First-principles data

When Mo2NbReS8 (#187) is calculated with PBE+D3(BJ), the volume is 17.6 Å^3/atom. We ran AM05 on Ge3Mo2Nb2Si5 (#38) and found that its volume is 14.3 Å^3/atom. When thortveitite-type In2Ge2O7 (C2/m) (at 15 GPa) is calculated with PBEsol, the volume is 11.7 Å^3/atom. In the lab, In2Ge2O7 (C2/m) at ambient pressure shows a volume of 12.54 Å³/atom (diffraction). We ran PBEsol on Au2Bi4LaY (#99) (-2% uniaxial strain parallel to [100]) and found that its volume is 26.0 Å^3/atom. When NaPb (#123) is calculated with PET-MAD-S 1.6 (machine-learned potential), the volume is 27.7 Å^3/atom. Experimentally, NaPb (I41/acd) has a volume of 31.04 Å³/atom (diffraction). We ran PET-OMAD-S (machine-learned potential) on Ag6AuIn (#123) and found that its volume is 17.2 Å^3/atom. We ran PBEsol on AlGa2N4Sc (#111) and found that its volume is 11.8 Å^3/atom. We ran PBEsol on rutile-type F2Ni (biaxially strained by -1.2% in the (001) plane) and found that its volume is 10.8 Å^3/atom. Measurements on unstrained F2Ni (P42/mnm) find a volume of 11.11 Å³/atom (diffraction). When Fe3Li2O8Te (#186) (biaxially strained by +2.25% in the (0001) plane) is calculated with MACE-MPA-0 (machine-learned potential), the volume is 11.5 Å^3/atom. We ran PBE on HfZr (P-6m2) and found that its volume is 23.0 Å^3/atom. We ran PBE+D3(BJ) on Sn2Pt2S7Se (P3m1) (-1.5% biaxial strain in the (0001) plane) and found that its volume is 20.2 Å^3/atom. When bcc Sb is calculated with PET-OMAD-S (machine-learned potential), the volume is 25.9 Å^3/atom. Experiment gives Sb (R-3m) a volume of 30.20 Å³/atom (diffraction). We ran GFN1-xTB (tight binding) on SnSi3C4 (P-43m) (+1.6% uniaxial strain along [111]) and found that its volume is 11.8 Å^3/atom. When Mn5FeSn2 (Amm2) (-1% uniaxial strain along [010]) is calculated with PET-OMat-S (machine-learned potential), the volume is 13.0 Å^3/atom. When Br6K2PbSn (#123) (pressurized to 1 GPa) is calculated with PBE, the volume is 39.6 Å^3/atom. We ran BLYP on AsF4Li (#65) (pressurized to 8 GPa) and found that its volume is 11.7 Å^3/atom. We ran PBE on AlN3Sc2 (#12) and found that its volume is 10.6 Å^3/atom. When PtS2SnTe2 (#10) (biaxially strained by +0.75% in the (001) plane) is calculated with PBEsol, the volume is 24.3 Å^3/atom. We ran PBEsol on rock-salt NbC (Fm-3m) and found that its volume is 11.0 Å^3/atom. In the lab, NbC (Fm-3m) shows a volume of 11.16 Å³/atom (diffraction). We ran PBEsol on CoSe (#194) and found that its volume is 14.0 Å^3/atom. When it is measured, the volume is 15.12 Å³/atom (diffraction). When BiLiO7V2 (#5) is calculated with PET-OMAD-S (machine-learned potential), the volume is 13.7 Å^3/atom. We ran PBEsol on AlLaO6ScY (#146) and found that its volume is 13.8 Å^3/atom. We ran PET-OMat-S (machine-learned potential) on AlHfN3Ti3 (#164) and found that its volume is 12.0 Å^3/atom. We ran MS2 on hcp Ir and found that its volume is 14.0 Å^3/atom. As measured, Ir (Fm-3m) has a volume of 14.15 Å³/atom (diffraction). We ran PBE on O2Zr (#137) and found that its volume is 11.5 Å^3/atom. Measurements on it find a volume of 11.16 Å³/atom (diffraction). When Co3Fe4Rh (#123) (biaxially strained by -2.4% in the (001) plane) is calculated with MACE-MPA-0 (machine-learned potential), the volume is 12.0 Å^3/atom. We ran LDA on MoS2Se2Ti (#156) and found that its volume is 18.7 Å^3/atom. When ordered Ba0.5Sr0.5O (#166) (biaxially strained by -1.2% in the (11-20) plane) is calculated with AM05, the volume is 18.8 Å^3/atom. When AsHgNi (#129) (pressurized to 1.5 GPa) is calculated with PBE, the volume is 17.6 Å^3/atom. When Cd2MgO6W (#87) is calculated with PBE, the volume is 12.0 Å^3/atom. When HfI12WZr2 (#166) is calculated with LDA, the volume is 42.6 Å^3/atom. When PbMgO2 (P4/nmm) is calculated with MACE-MPA-0 (machine-learned potential) (remark: doubtful: it relaxed to a cell whose proportions differ from the given one's by over 8%), the volume is 17.9 Å^3/atom.